A (0 1 0) slab of Cd3ZnSe4 (#8) (4.2 Å film) was studied in rSCAN, where its VBM depth below vacuum equals 6.22 eV. A neutral P monovacancy in CuAu-ordered Ga2PAs (32-atom cell) was studied in PBEsol, where its theoretical widest band gap in the vicinity of the Fermi level equals 0.452 eV and its theoretical energy of the lowest unoccupied state relative to the highest occupied state equals 0.000 eV. When undoped Ga2PAs (alloy, F-43m) is measured, the band gap is 2.0 eV (300 K). Within optB88-vdW, shandite-type Ni3Sn2S2 (R-3m) is found to have an electronic DOS in a window of about ±0.4 eV centered on the Fermi energy of 0.485 states/eV per atom. A neutral O monovacancy (next to 2 Nb) in Ba2AlNbO6 (#123) (30-atom cell, from the pure elements) was studied in MACE-MPA-0+D3(BJ) (machine-learned potential), where its defect formation enthalpy ΔH_f equals 5.48 eV. Within HSEsol, AlGa2N3 (Cmc21) is found to have a theoretical widest band gap in the vicinity of the Fermi level of 3.998 eV and a theoretical energy of the lowest unoccupied state relative to the highest occupied state of 3.998 eV. Experiment gives AlGa2N3 (alloy, P63mc) a band gap of 4.09 eV (film, photoluminescence peak). Within PBEsol, Pb4Zr2TiSnO12 (I4mm) is found to have a direction-averaged hole mass m_h (harmonic mean) of 0.635 mₑ. Substitutional As on the Ge site in SiGe (#166) (under -1% of biaxial strain in the (0001) plane ({111} on the underlying cubic axes), 1 in 14) was studied in r²SCAN, where its theoretical widest band gap in the vicinity of the Fermi level equals 0.430 eV and its theoretical energy of the lowest unoccupied state relative to the highest occupied state equals 0.000 eV. In experiments on Si0.5Ge0.5 (alloy, amorphous), the optical gap is 1.45 eV (film, hydrogenated a-Si,Ge:H, about 50 at.% Ge, glow discharge, Tauc plot). Substitutional Mn on the Zn site in CdZnTe2 (#160) (14.3% Mn) was studied in PBE, where its net spin magnetization integrated over the cell equals 5.001 μ_B and its maximum atom-resolved spin moment equals 4.221 μ_B. A (11-20) slab of MgPbSSe (#160) (8.1 Å film) was studied in PBE, where its surface energy γ equals 0.30 J m⁻². Substitutional Sr on the La site in LaY3Se4 (#221) (1 in 4) was studied in r²SCAN, where its substitutional energy equals -0.02 eV. A (10-10) slab of WN (#186) (7.6 Å film) was studied in rev-vdW-DF2, where its vacuum work function equals 4.62 eV. Experimentally, WN (phase not stated) has a work function of 5 eV (capacitor top electrode material). A neutral C monovacancy in Si2CGe (#156) (under +2% of biaxial strain in the (0001) plane (on the ordered crystal's own axes), 36-atom cell) was studied in PBEsol, where its electronic DOS in a window of about ±0.4 eV centered on the Fermi energy equals 0.181 states/eV per atom. A free-standing 2D crystal of In2TeSe (#160) (2 layers) was studied in WC, where its theoretical VBM–CBM gap equals 0.72 eV. Within r²SCAN, hexagonal diamond Sn (#194) is found to have a theoretical VBM–CBM gap of 0.00 eV. Measurements on Sn (α) find a band gap of 0.0 eV (300 K, direct). Within PBE, a free-standing 2D crystal of WMoS2Se2 (#8) (2 layers) is found to have a theoretical smallest valence-to-conduction band gap at the same k-point of 1.392 eV. When WMoS2Se2 (alloy, P63/mmc) is measured, the optical gap is 1.74 eV (nanostructure, UV-Vis absorbance). A free-standing 2D crystal of TiSn3S7Se (#8) (2 layers) was studied in r²SCAN+D3(BJ) (remark: doubtful), where its electron affinity χ equals 6.00 eV. Within vdW-DF2, a free-standing 2D crystal of 2H-WTe2 (1 layer) is found to have a conduction-band effective mass of 0.32 mₑ. Ga3AlP4 (#38) was studied in HSE06@PBE, where its theoretical widest band gap in the vicinity of the Fermi level equals 2.279 eV and its theoretical energy of the lowest unoccupied state relative to the highest occupied state equals 2.279 eV. NaBaSrO6Cl (#216) was studied in PBE+D3(BJ), where its E_f equals -1.56 eV atom⁻¹. Within r²SCAN, InAl2GaAs3Sb (#8) is found to have a unit cell dimension a of 13.87 Å, a lattice parameter b of 4.170 Å, a length of lattice vector c of 7.223 Å, a theoretical density of 4.721 g/cc, a mean nearest-neighbour distance of 2.500 Å and a conventional unit cell angle β of 99.96 °. Within PBEsol, Hf5Nb3C8 (#123) is found to have an E_f of -0.88 eV atom⁻¹. Within WC, Nb3CN2 (I4/mmm) is found to have an electronic DOS in a window of about ±0.4 eV centered on the Fermi energy of 0.453 states/eV per atom. A free-standing 2D crystal of Bi2Te3 (#166) (3 layers) was studied in HSE06@PBE, where its VBM depth below vacuum equals 5.02 eV. Measurements on Bi2Te3 (R-3m) find an ionisation energy of 5.3 eV (photoemission threshold). Within PET-OMat-S (machine-learned potential), a neutral P-on-Ga antisite in wurtzite GaP (P63mc) (36-atom cell, Ga-rich) is found to have a defect formation enthalpy ΔH_f of 3.37 eV. The (100) surface of ZrTi2N3 (C2/m) (6.5 Å film) was studied in r²SCAN, where its theoretical VBM–CBM gap equals 0.00 eV. The (11-20) surface of InGaPAs (P3m1) (8.1 Å film) was studied in HSEsol, where its theoretical VBM–CBM gap equals 2.12 eV. AlBNP (#156) (under -1% of biaxial strain in the (0001) plane (on the ordered crystal's own axes)) was studied in HSE03, where its theoretical widest band gap in the vicinity of the Fermi level equals 1.762 eV and its theoretical energy of the lowest unoccupied state relative to the highest occupied state equals 1.762 eV. A (0 1 0) slab of HfTiO4 (#7) (4.7 Å film) was studied in HSE06, where its theoretical VBM–CBM gap equals 5.51 eV. As measured, HfTiO4 (orthorhombic, Pbcn) has an optical gap of 3.42 eV (film, annealed, indirect allowed transition, XPS Hf:Ti 0.38:0.62, optical absorption). A free-standing 2D crystal of SnPtS4 was studied in GLLB-SC, where its direction-averaged hole mass m_h (harmonic mean) equals 0.509 mₑ. A free-standing 2D crystal of Sn2SSe (#26) (1 layer) was studied in rev-vdW-DF2, where its VBM depth below vacuum equals 4.57 eV. A free-standing 2D crystal of InS (#194) (1 layer) was studied in HSE06, where its theoretical VBM–CBM gap equals 2.84 eV. In experiments on bulk InS (orthorhombic, Pnnm), the band gap is 1.9 eV. A (1 0 0) slab of HfZr2N3 (#12) (13.7 Å film) was studied in PBEsol (remark: doubtful: it includes the strain energy of another functional's geometry), where its surface energy γ equals 1.73 J m⁻².